Simulation summary

Q: What does PBEsol give for Al3GaH12 in R-3m?
A: The orientationally averaged effective hole mass (harmonic average) is 0.601 m_e, the modulus of rigidity (Hill average) is 30.53 GPa, the VRH Young's modulus is 70.03 GPa, the maximum zone-centre phonon frequency ω_max of the modelled cell is 1879 1/cm, the enthalpy of mixing ΔH_mix from the Fd-3m end members AlH3 and GaH3 is 9.452 meV/atom and the Poisson's ratio from the Hill-averaged bulk and shear moduli is 0.147.

Task: estimate the PBE result for the (11-20) surface of Be3CdS2Te2 in R3m (5.9 Å film).
Answer: electron affinity χ 3.96 eV

Task: estimate the HSE06@PBE result for a Mg dopant on a Hg site (site 2 of 2) in ZnHgS2 in Cm (1 in every 9 substituted).
Answer: calculated width of the largest electronic gap close to EF 1.685 eV and calculated electronic gap between occupied and empty levels 1.685 eV

Q: What does LDA give for Ge5SiN8 in I-4?
A: The direction-averaged optical dielectric constant is 5.403 and the polarization-averaged long-wavelength refractive index is 2.324.

Task: estimate the GFN1-xTB (tight binding) result for zinc blende SiGe.
Answer: mean atomic volume 23.1 Å³ per atom

Task: estimate the LDA result for beta-indium(II) selenide.
Answer: mean atomic volume 28.1 Å³ per atom

Q: What does PBE give for a (10-10)-oriented surface of HfTaC2 in R-3m (t_film = 4.6 Å)?
A: The surface formation energy is 3.87 J m-2.

Q: What does PBE give for copper diphosphide (CuP2) in P21/c?
A: The mean atomic volume is 16.4 Å³ per atom.
In the lab, CuP2 (P21/c) shows a volume of 16.14 Å³/atom (diffraction).

Task: estimate the r²SCAN result for a neutral Ni vacancy (site 2 of 3) in Fe3CoNi8 in Cmmm (periodic cell with 24 atoms).
Answer: D(E) averaged from about 0.4 eV below to about 0.4 eV above EF 0.553 states/eV per atom, spin polarization ratio near the Fermi energy -48.97 %, net spin magnetisation per cell 32.29 μ_B and largest atomic spin magnetic moment 3.208 μ_B

Task: estimate the PBEsol result for Ta substituting for Hf in Hf2Zr3Al in R32 (1 in 8).
Answer: D(E) averaged from about 0.4 eV below to about 0.4 eV above EF 0.904 states/eV per atom

Q: What does r2SCAN+D4 give for the (110) surface of CaAu2Cd in Fm-3m (9.7 Å film)?
A: The WF is 3.40 eV.

Task: estimate the PBEsol result for InGaAsSb in Cm.
Answer: E_form -0.12 eV per atom

Task: estimate the PBEsol result for a (001) thin film of tantalum(IV) carbide (TaC) (around 9 Å in thickness).
Answer: unit cell dimension a 3.142 Å, average nearest-neighbor distance ⟨dNN⟩ 2.126 Å and z_max − z_min of the atomic positions 6.769 Å

Task: estimate the r²SCAN result for neutral antisite S on the Se sublattice in Cd3S2Se in Imm2 (relative to the pure elements, supercell of 30 atoms).
Answer: formation enthalpy -0.09 eV

Q: What does PBEsol give for the (100) surface of Hf4AuZn in C2/m (22.7 Å film)?
A: The average nearest-neighbor distance ⟨dNN⟩ is 2.881 Å, the film thickness measured between the outermost atomic centers is 20.56 Å and the minimum distance between any two atoms is 2.818 Å.

Task: estimate the LDA result for Fe2PtPd in Cmmm (remark: doubtful: it includes the strain energy of another functional's geometry).
Answer: E_form -0.09 eV per atom

Q: What does PBEsol give for a neutral Si vacancy (next to 2 Si and 2 Sn) in SnSi3 in P-4m2 (32-atom simulation cell, Si-rich chemical potentials)?
A: The formation enthalpy is 2.09 eV.

Q: What does PBE give for Zr3WRu2Si3 in Amm2?
A: The Debye characteristic temperature from elastic data is 465.5 K.

Q: What does PBE give for a neutral Cd vacancy (site 1 of 4) in Cd2HgS3 in P3m1 (36-atom cell, from the pure elements) (remark: doubtful: it includes the strain energy of another functional's geometry)?
A: The formation enthalpy is 3.35 eV.

Task: estimate the r²SCAN result for SrCaTiSnO6 in Pmmm.
Answer: calculated band gap Eg 3.18 eV

Q: What does LDA give for a (1 0 0)-oriented surface of PtPdF8 in C2 (t_film = 6.7 Å) (remark: doubtful: it includes the strain energy of another functional's geometry)?
A: The surface formation energy is 0.61 J m-2.

Task: estimate the PBE+D3(BJ) result for a sheet of W2Se3S in Cm (2 layers) (remark: doubtful).
Answer: electron affinity χ 3.47 eV

Task: estimate the r²SCAN result for a (11-20)-oriented surface of Si9C in R3m (t_film = 7.4 Å).
Answer: calculated band gap Eg 0.00 eV

Task: estimate the PBE result for a neutral Mg vacancy in rock-salt MgS in Fm-3m (54-atom cell) (remark: doubtful).
Answer: net spin magnetisation per cell 0.421 μ_B and largest atomic spin magnetic moment 0.026 μ_B

Task: estimate the PBE result for the (100) surface of TiTaGe2Si2 in C2 (4.3 Å film) (remark: doubtful: it includes the strain energy of another functional's geometry).
Answer: surface formation energy 1.43 J m-2

Q: What does r²SCAN give for LiCa2Mg2B3N6 in Fmmm?
A: The direction-averaged optical dielectric constant is 4.217 and the polarization-averaged long-wavelength refractive index is 2.054.

Task: estimate the LDA result for a B dopant on a Si site (site 2 of 5) in Si5GeN8 in Cc (1 in every 10 substituted) (remark: doubtful: the moment doesn't fit the electron count, so bands are partly filled on this k-mesh).
Answer: calculated width of the largest electronic gap close to EF 4.265 eV and calculated electronic gap between occupied and empty levels 0.000 eV

Task: estimate the HSEsol result for a (10-10) film of InSb (about 12 Å thick, with P for the outermost Sb).
Answer: ionization potential (IP) 5.33 eV

Q: What does HSE06@PBE give for a 2D slab of SnBiSbTe4 in R3m (number of layers: 1) (remark: doubtful)?
A: The ionization potential (IP) is 5.12 eV.

Q: What does PBEsol give for AlIn2P2As in Cm?
A: The average distance from In to its 4 nearest neighbors is 2.557 Å and the average distance from Al to its 4 nearest neighbors is 2.429 Å.

Q: What does PBE give for a (0 1 0)-oriented surface of Si2CGe in Cm (t_film = 6.9 Å)?
A: The surface formation energy is 0.99 J m-2.

Q: What does r²SCAN give for Si4GeC3 in P3m1 (remark: doubtful: the cell and its end members may not have kept one structure)?
A: The enthalpy of mixing ΔH_mix from the P63mc end members SiC and SiGe is 293.6 meV/atom.